Calculated properties

compound; symmetry; system; lab value; functional; calculated band gap [eV]
MgNi; P4/mmm, tetragonal; -; -; HISS; 0.00
AgI5Na4; Immm, orthorhombic; -; -; mTASK; 4.01
rutile hafnium oxide; -; -; HfO2 (phase not stated): band gap 5.9 eV; HSEsol; 5.48
Mg2N3P; Cmc2_1, orthorhombic; +1% biaxial strain in the (100) plane; unstrained Mg2N3P (Cmc21): band gap 5.3 eV (powder, N K-edge X-ray emission and absorption spectroscopy); hybrid DFT (HSE06); 4.98
NaSbSe3; C2/m, monoclinic; -; -; HISS+SOC; 2.17
NbAu; P4/nmm; -; -; hybrid DFT (HSE06); 0.00
PtRh2Ti3; P4/mmm, tetragonal; -; -; hybrid DFT (HSE06); 0.00
LiSSeY; R3m, rhombohedral; -; -; DD-r2SCANH; 2.92
AuBa2O6Sc; Fm-3m, cubic; on the lattice of Ba2YAuO6; -; hybrid DFT (HSE06); 2.54
AsScSr; P4/nmm, tetragonal; -; -; WC; 0.00
BaCuGaZn2; Imm2, orthorhombic; on the lattice of BaAgZn2Ga; -; vdW-DF3-opt1; 0.00
In3AlAs4; Pmm2; -; -; GW (G₀W₀@HSE06); 1.00
ordered KMgAs0.5Sb0.5; P4mm, tetragonal; -; -; DFT-PBEsol; 1.04
CdCl6Na2Sn; R3, rhombohedral; -; -; DFT (r2SCAN); 3.17
C4Hf3Nb; Pmmm, orthorhombic; -; -; DFT (r2SCAN); 0.00
ordered AuAl0.5Ga0.5S2; I-4, tetragonal; on the lattice of Ag2AlGaS4; -; DD-RSH-CAM; 1.79